TaReTe4 (Pmmn) | sX-LDA | calculated smallest direct gap 0.985 eV
Ga3Al2AsNP3 (C222_1), +0.5% biaxial strain in the (001) plane | HSE | calculated smallest direct gap 1.917 eV
CsScSe2 (C2/c) | DD-r2SCANH | calculated smallest direct gap 4.058 eV
Ga2Al8P4Sb5As (C2), +2% biaxial strain in the (001) plane, other dimensions held | r²SCAN | calculated smallest direct gap 1.007 eV
C18Br6 (Fdd2) | HSE06+D3(BJ) | calculated smallest direct gap 2.265 eV
TiFe2Si (Fm-3m), on the lattice of TiFe2Ge | SCAN | calculated smallest direct gap 0.938 eV [lab value: TiFe2Si (full Heusler L2_1, Fm-3m): band gap = 0.4 eV (film, 300 K, optical absorption)]
C14H12O8S4 (P-1) | HSE06+D3(BJ) | calculated smallest direct gap 1.607 eV | hole mass (harmonic mean over directions) 2.123 m_e
Cd5ZnS2Te4 (Cm), +3% biaxial strain in the (001) plane | HSE | calculated smallest direct gap 1.213 eV | mean in-plane stress, positive in tension 2.329 GPa